Formula, Space group, System, Method, Remark, Result, measured
cubic Mn4RuTa, F-43m, "+2% biaxial strain in the (111) plane, other dimensions held", r2SCAN, -, lowest optical phonon at the zone centre (negative if imaginary) 84.77 cm⁻¹, -
tetragonal AuGaS2, I-42d, -, r2SCAN, -, volume 21.1 Å³ per atom, -
rhombohedral ClF2Rb, R-3m, -, HSE06, -, calculated band gap 5.34 eV, -
hexagonal C2SbSiTi4, P-6m2, -, HSE06, -, density of states within about 0.2 eV of the Fermi level 0.414 states/eV per atom, -
monoclinic Al4CoNi, P2/m, -, LDA, -, density of states within about 0.4 eV of the Fermi level 0.279 states/eV per atom, -
tetragonal Cu2Si2Sr, I4/mmm, -, PBEsol, -, resistivity from phonons at 300 K (in the basal plane) 11.32 μΩ cm; resistivity from phonons at 300 K (along c) 7.352 μΩ cm; electron-phonon coupling constant λ 0.280; electrons' mean free path at 300 K 13.11 nm, -
A15 Ta, -, -, PET-MAD-S 1.6 (machine-learned potential), -, volume 18.4 Å³ per atom, "Ta (P-421m): volume = 18.44 Å³/atom (295 K, diffraction)"
trigonal Al2AsBP2, P3m1, -1.5% biaxial strain in the (10-10) plane, rMS-RPBEl, -, volume 18.3 Å³ per atom, -
rhombohedral B2Pt3, R-3c, -, HSE06, doubtful: it includes the strain energy of another functional's geometry, energy of formation -0.33 eV per atom, -
CsAgOsO4, I-4, -, PBEsol, -, volume 22.3 Å³ per atom, -
Cu2YGaSe4, I-42m, on the lattice of Cu2InGaSe4, HSE06, -, calculated smallest direct gap 2.170 eV, -
tetragonal Hf2Ru, I4/mmm, -, vdW-DF3-opt1, -, volume 18.0 Å³ per atom, -
monoclinic ordered Sn0.75Ge0.25Se, Cm, at 1.5 GPa, r2SCAN, -, lowest optical phonon at the zone centre (negative if imaginary) 18.99 cm⁻¹, -
tetragonal KLiNaSe4V, I-4, -, PBEsol, doubtful, mean electronic relative permittivity 6.340; long-wavelength refractive index (mean over directions) 2.518, -
tetragonal GeVZr, I4/mmm, -, r2SCAN, -, density of states within about 0.2 eV of the Fermi level 0.505 states/eV per atom, -
rhombohedral CdO, R3m, +2% uniaxial strain along [0001], r2SCAN, without LO-TO splitting, top optical phonon 467 cm⁻¹, "unstrained CdO (rocksalt, Fm-3m): highest zone-centre phonon = 262 cm⁻¹ (infrared measurements)"